crystal  space group  case  theory  remark  result  experiment
Ga2In3As5  Imm2  (100)-oriented surface, 6.3 Å thick film  WC  -  electron affinity (EA) 4.47 eV  -
InCsTe3  P2_1/c  (010)-oriented surface, 19.9 Å thick film  DFT (PBEsol)  -  electron affinity (EA) 3.25 eV  -
MnMoO4  P2/c  neutral Mn-on-Mo antisite, 24-atom cell, from the pure elements  DFT (LDA)  not the ground state; doubtful  defect formation energy 1.58 eV  -
HfSSe  P3m1  atomically thin sheet, 5 layers thick  PBE0@PBE  doubtful: the k-mesh, or the interpolation on it, may be too coarse  computed energy gap 1.99 eV  -
GaAl2In3S3Se3  Cm  -  PBE+D3(BJ)  -  crystal density 4.407 g cm⁻³; mean nearest-neighbor separation 2.487 Å; length of lattice vector a 6.573 Å; b-axis length 11.38 Å; length of lattice vector c 16.14 Å; β angle of the conventional unit cell 90.00 degrees  -
WSi2  Immm  In substituting for Si, under -0.5% of biaxial strain in the (100) plane, 1 in 18  DFT (PBE)  doubtful: it includes the strain energy of another functional's geometry  substitution energy 2.75 eV  -
Al2BN3  Cmc21  (100) surface, 13.4 Å film  PBEsol+D3(BJ)  -  electron affinity (EA) 2.00 eV  -
Ga2SbAs  P-4m2  -  DFT (LDA)  -  length of lattice vector a 4.133 Å; length of lattice vector c 17.46 Å  -
In2Au  Fm-3m  (110)-oriented surface, 9.2 Å thick film  DFT (r2SCAN)  -  computed energy gap 0.00 eV  bulk In2Au (Fm-3m): band gap 0 eV (a metal, no gap)
In2SeS  P6_3mc  atomically thin sheet, layer number N = 1  PBE+D3(BJ)  -  mean nearest-neighbor separation 2.599 Å; distance between the outermost atomic planes 5.289 Å; length of lattice vector a 3.949 Å  -
TaNbC2  P4/mmm  (110)-oriented surface, 11.2 Å thick film  DFT (PBE)  -  electron work function 3.62 eV  -
InPd  R-3m  cadmium substitutional on indium, on 1 of 16 sublattice sites  DFT (PBEsol)  doubtful  DOS within ~0.4 eV of E_F 0.358 states/eV per atom  -
Ti4Si3Ge  P2/m  neutral titanium vacancy (site 2 of 5), supercell of 32 atoms  SCAN  -  DOS within ~0.4 eV of E_F 0.583 states/eV per atom  -
GeSi2N4  Pm  neutral germanium vacancy (site 1 of 2), 28-atom cell, chemical potentials of the pure elements  PET-OMat-S (machine-learned potential)  -  defect formation energy 8.54 eV  -
FeMgF4  Cmmm  (010)-oriented surface, 10.2 Å thick film  DFT (PBEsol)  -  mean nearest-neighbor separation 1.969 Å; slab thickness between the outermost nuclei 9.579 Å; smallest interatomic separation 1.904 Å  -
CsKF2  P4/mmm  (110) surface, 11.7 Å film  HSE06@PBE  -  ionization potential (IP) 6.94 eV  -